Simulation summary

Nb3Si4As2 in C222 was studied in PET-OMat-S (machine-learned potential) (remark: without LO-TO splitting), where its top optical phonon equals 377 cm-1.
TeO2 in P43212 (+1.6% biaxial strain in the (001) plane, other dimensions held) was studied in GGA-PBE (remark: without LO-TO splitting), where its top optical phonon equals 728 cm-1. As measured, unstrained TeO2 (alpha-TeO2 tetragonal, P41212) has a highest zone-centre phonon of 784 cm⁻¹ (single crystal, polarized Raman).
Within MACE-MPA-0 (machine-learned potential), NiNbSi2 in Pmmm (remark: doubtful: it relaxed to a cell whose proportions differ from the given one's by over 8%; without LO-TO splitting) is found to have a top optical phonon of 328 cm-1.
Within DFT-LDA, Li6MgCl8 in Fm-3m (remark: without LO-TO splitting) is found to have a top optical phonon of 420 cm-1.
Within DFT-LDA, Sb2Te3 in R-3m (-4.5% biaxial strain in the (0001) plane, other dimensions held) (remark: without LO-TO splitting) is found to have a top optical phonon of 177 cm-1. Measurements on unstrained Sb2Te3 (rhombohedral, R-3m) find a highest zone-centre phonon of 165 cm⁻¹ (Raman spectroscopy).
An isolated sheet of WSSe was studied in WC (remark: without LO-TO splitting), where its top optical phonon equals 417 cm-1.
GaCu2Zn in P4/mmm was studied in SevenNet-l3i5 (machine-learned potential) (remark: without LO-TO splitting), where its top optical phonon equals 198 cm-1.
Within PET-OMat-S (machine-learned potential), SrMnOS in Pmmm (remark: without LO-TO splitting) is found to have a top optical phonon of 414 cm-1.
Hg6PAs3 in R-3m was studied in SevenNet-0 (machine-learned potential) (remark: doubtful: it relaxed to a cell whose proportions differ from the given one's by over 8%; without LO-TO splitting), where its top optical phonon equals 126 cm-1.
Within MACE-MPA-0 (machine-learned potential), Mn6PbGeC2 in P4/mmm (remark: without LO-TO splitting) is found to have a top optical phonon of 541 cm-1.
An isolated sheet of W2Se3S (+1% equibiaxial in-plane strain) was studied in PET-OMAD-S (machine-learned potential) (remark: without LO-TO splitting), where its top optical phonon equals 385 cm-1.
Within GGA-PBE, cubic SrHfO3 in Pm-3m (+0.8% uniaxial strain along [110]) (remark: without LO-TO splitting) is found to have a top optical phonon of 568 cm-1.